| formula | space group | system | functional | remark | result | experimental value |
|---|---|---|---|---|---|---|
| Hf5Sc3In | Fmm2 | - | rev-vdW-DF2 | doubtful: it includes the strain energy of another functional's geometry | energy of mixing ΔE_mix (reference states: Sc8In and Hf8In, both in space group I4/mmm) 7.906 meV atom⁻¹ | - |
| monoclinic lanthanum niobate | - | - | r2SCAN meta-GGA | - | shortest bond length from O to its first coordination sphere 1.852 Å; longest O bond length in the first coordination shell 1.905 Å | - |
| Pd2AuSn2 | P-3m1 | - | r2SCAN meta-GGA | without LO-TO splitting | top zone-centre optical mode 171 1/cm | - |
| aluminum niobate | F-43m | at 6 GPa | r2SCAN meta-GGA | - | softest optical mode frequency at q = 0 (negative if unstable) -132.9 1/cm; one-third of the trace of the high-frequency dielectric tensor 2.226; n_avg (long-wavelength limit, mean over directions) 1.492; optical birefringence (extraordinary minus ordinary) 0.000 | - |
| Sr2ZrTiO6 | C2/m | -1.6% biaxial strain in the (001) plane | r2SCAN+D3(BJ)-ATM | - | strain energy E_s 6.615 meV atom⁻¹; average of the two in-plane principal stresses (tension taken as positive) -5.236 GPa | - |
| LaZrBiO6 | P312 | - | MACE-MPA-0 (machine-learned potential) | without LO-TO splitting | top zone-centre optical mode 603 1/cm | - |
| Pd3TeS3Se2 | Cm | - | HSE06 hybrid DFT | - | formation enthalpy -0.2 eV atom⁻¹ | - |
| BaTi2As2O | P4/mmm | - | DFT (PBEsol) | - | atomic volume 19 A^3/atom | - |
| Pd2Ga2Ge | P-3m1 | - | DFT-LDA | - | atomic volume 16 A^3/atom | - |
| ZnCd3O4 | Pmmm | - | HSEsol | - | calculated electronic band gap 0.9 eV | ZnCd3O4 (alloy, Fm-3m): optical gap 2.8 eV |
| H4SnNBr3 | R3 | - | r2SCAN meta-GGA | - | conduction-band effective mass 0.60 m_e | - |
| Ag2AuIn | P4/mmm | - | DFT-LDA | - | D(E) averaged from about 0.2 eV below to about 0.2 eV above E_F 0.300 states/eV per atom; mean Fermi velocity ⟨v_F⟩ 11.73 10⁵ m/s | - |
| AuSn | P6/mmm | - | MACE-MPA-0 (machine-learned potential) | doubtful: it relaxed to a cell whose proportions differ from the given one's by over 8%; without LO-TO splitting | top zone-centre optical mode 116 1/cm | - |
| RbFeF6 | R-3m | - | DFT-LDA | - | net magnetic moment μ 0.4 μ_B/atom | - |
| In2Ge2ScGaTe6 | C2 | - | MACE-MPA-0 (machine-learned potential) | - | atomic volume 29 A^3/atom | - |
| Na3In2GaO6 | P-31m | +2% [0001] uniaxial strain | r2SCAN+rVV10+SOC | - | atomic volume 12 A^3/atom | - |